compound & space group & case & method & remark & volume [Å³/atom] & experiment \\
\hline
rutile MgF$_{2}$ & No. 136 & relaxed from the rutile structure & PET-MAD-S 1.6 (machine-learned potential) & - & 10.8 & volume = 10.87 Å³/atom (diffraction) \\
Al3GaO6 & R3 & - & PET-OMat-S (machine-learned potential) & - & 9.1 & - \\
Ag & Fm-3m & - & PBE+D3(BJ) & - & 16.8 & volume = 16.87 Å³/atom (diffraction) \\
tantalum carbide Ta$_{2}$C & No. 60 & - & PET-OMat-S (machine-learned potential) & - & 14.0 & Ta2C (P-3m1): volume = 13.77 Å³/atom (293 K, diffraction) \\
Ti & No. 139 & - & PW91 & - & 17.3 & Ti (P63/mmc): volume = 17.66 Å³/atom (diffraction) \\
ordered Si$_{0.5}$Ge$_{0.5}$ & No. 15 & under 1.5 GPa pressure & Tersoff (force field) & - & 20.9 & - \\
CuPt-ordered In$_{0.5}$Ga$_{0.5}$P & - & [0001] axis strained uniaxially by +0.5% & GFN1-xTB (tight binding) & - & 24.2 & - \\
PtAg intermetallic & No. 221 & - & PBEsol & - & 15.8 & - \\
ordered Al$_{0.5}$Ga$_{0.5}$As$_{0.5}$P$_{0.5}$ & No. 25 & -2.4% equibiaxial strain in (010) & r²SCAN+rVV10 & - & 20.7 & - \\
ordered In$_{1.5}$Al$_{0.5}$O$_{3}$ & No. 146 & - & PBEsol & - & 11.5 & - \\
ZrSi$_{2}$N$_{4}$ & No. 6 & [010] axis strained uniaxially by -1.2% & PET-OMat-S (machine-learned potential) & - & 12.3 & - \\
copper thallium gallium sulfide Cu$_{2}$TlGaS$_{4}$ & No. 82 & - & LDA & - & 19.5 & - \\
fcc Sb & - & - & PBEsol & - & 26.3 & volume = 24.49 Å³/atom (diffraction) \\
lithium calcium manganese arsenide Li$_{3}$CaMnAs$_{3}$ & No. 148 & - & PET-OMat-S (machine-learned potential) & - & 19.8 & - \\
ordered Al$_{0.5}$In$_{0.5}$Sb & No. 115 & - & LDA & - & 30.6 & - \\
cadmium magnesium sulfide CdMg$_{5}$S$_{6}$ & No. 35 & - & rev-vdW-DF2 & - & 20.4 & - \\
copper aluminum telluride CuAlTe$_{2}$ & No. 38 & - & PBE+D3 & - & 25.0 & - \\
PdCoNi6 & R-3m & - & SevenNet-l3i5 (machine-learned potential) & - & 11.5 & - \\
Sn$_{3}$TiS$_{4}$Se$_{4}$ & No. 12 & [001] axis strained uniaxially by +1.2% & r2SCAN & - & 24.8 & - \\
YFe$_{2}$ intermetallic & No. 194 & in the ferromagnetic phase & r2SCAN & doubtful & 16.8 & - \\
ordered Ba$_{0.5}$Sr$_{0.5}$HfO$_{3}$ & No. 123 & +3% equibiaxial strain in (110) & PBEsol & - & 14.6 & - \\
rubidium yttrium titanium oxide RbYTiO$_{4}$ & No. 107 & - & PBEsol & - & 15.6 & - \\
sodium sulfide Na$_{2}$S & No. 225 & - & PBE+D3(BJ) & - & 22.3 & volume = 23.39 Å³/atom (diffraction) \\
AlB3N3P & Cm & +3% biaxial strain in the (001) plane & GFN1-xTB (tight binding) & - & 10.8 & - \\
lithium magnesium gallium oxide LiMg$_{6}$GaO$_{8}$ & No. 123 & [110] axis strained uniaxially by -2% & CHGNet 0.3.0 (machine-learned potential) & - & 9.5 & - \\
Hf2ZrTiO8 & R3m & at 4 GPa & PBE & - & 10.5 & - \\
Cs4Au6S5 & P31m & - & PET-OMat-S (machine-learned potential) & - & 36.1 & volume = 32.04 Å³/atom (diffraction) \\
Fe$_{2}$PdMn intermetallic & No. 156 & +1% equibiaxial strain in (0001) & rVV10 & not the ground state; doubtful & 12.8 & - \\
W & Im-3m & - & TPSS & - & 16.0 & volume = 15.85 Å³/atom (298 K, diffraction) \\
Cs2Zn2Cl3Br3 & P-6m2 & - & PBEsol+D3(BJ) & - & 27.3 & - \\
platinum nickel silicide PtNi$_{2}$Si$_{6}$ & No. 139 & under 4.5 GPa pressure & PET-OMat-S (machine-learned potential) & - & 14.0 & - \\
MnFeNi$_{2}$ intermetallic & No. 99 & - & MACE-MPA-0 (machine-learned potential) & - & 11.3 & - \\